First-principles data

cubic SrSi2, (001) slab, 4.9 Å thick film; PBE; calculated band gap 0.0 eV; vs experiment: bulk SrSi2 (P4332): band gap 0.04 eV (polycrystal, electrical transport)
SrCaW2O8 (strontium calcium tungsten oxide) (I-4, tetragonal); PBE; calculated band gap 4.3 eV
Nb2W3S5Se5 (Cm), sheet, 1 layer; r2SCAN; calculated band gap 0.2 eV
PbZnO2 (lead zinc oxide) (P4mm, tetragonal), isolated sheet, 4L; LDA; calculated band gap 0.0 eV